Computed values

Formula  Symmetry  System  Method  Remark  Result  observed
rock-salt LiCl  -  +1% biaxial strain in the (111) plane  PBEsol  without LO-TO splitting  top optical phonon 199 cm⁻¹  LiCl (Fm-3m): highest zone-centre phonon = 201 cm⁻¹ (film, far-infrared transmission)
rhombohedral TiTaNb2Co8  R3m  +1.5% biaxial strain in the (0001) plane  MACE-MPA-0 (machine-learned potential)  -  energy relative to the unstrained cell 5.490 meV/atom; mean in-plane stress, positive in tension 4.542 GPa  -
tetragonal TaTiRu3Co3  P4mm  -  LDA  -  density of states within about 0.2 eV of the Fermi level 1.211 states/eV per atom  -
orthorhombic CuSiO3  Pmn2_1  -  optB88-vdW  -  density of states within about 0.2 eV of the Fermi level 0.362 states/eV per atom  -
trigonal Li2Ba2Mg2O5  P-3m1  -  MACE-MPA-0 (machine-learned potential)  -  shear modulus (Hill average) 32.36 GPa; Young's modulus (Hill average) 86.25 GPa; elastic constant C11 109.3 GPa; elastic constant C12 80.90 GPa; elastic constant C13 55.21 GPa; elastic constant C33 178.4 GPa  -
InS  -  sheet  PBEsol  -  ionization potential 6.4 eV  -
monoclinic FeZnAsCl  Cm  +2.4% biaxial strain in the (001) plane  LAK  -  net moment 0.0 μB per atom  -
PbAlS2F  P4/mmm  -  revPBE  -  energy of formation -1.3 eV per atom  -
monoclinic ordered In0.5Sc0.5N  Cm  on the lattice of InGaN2  PBEsol  doubtful  hole mass (harmonic mean over directions) 1.082 m_e  -
Hf2ZrNbN4  P-6m2  -  r2SCAN  -  density 10.86 g/cm³; mean distance to the nearest neighbour 2.235 Å; lattice constant a 3.099 Å; lattice constant c 10.98 Å; mean distance from the Zr site to its 6 nearest neighbours 2.278 Å  -
rhombohedral In2Ga3PAs4  R3m  at 6 GPa  PET-MAD-S 1.6+D3(BJ) (machine-learned potential)  -  volume 22 Å³ per atom  -
rhombohedral Mg5S3SeTe  R3m  -  PBEsol  -  hole mass (harmonic mean over directions) 0.447 m_e  -
SnCdTe2  -  atomically thin sheet  PBE  doubtful  ionization potential 4.8 eV  -
tetragonal CaIn2Sn  P4/mmm  -  AM05  -  energy of formation -0.4 eV per atom  -
KB2C6  Amm2  +1.5% uniaxial strain along [010]  PBE  -  longest distance from B to its first shell of neighbours 1.541 Å; mean transverse strain -0.204 %  -
monoclinic NiPS3  C2/m  -0.75% biaxial strain in the (001) plane  LDA+U  -  net moment 0.0 μB per atom  -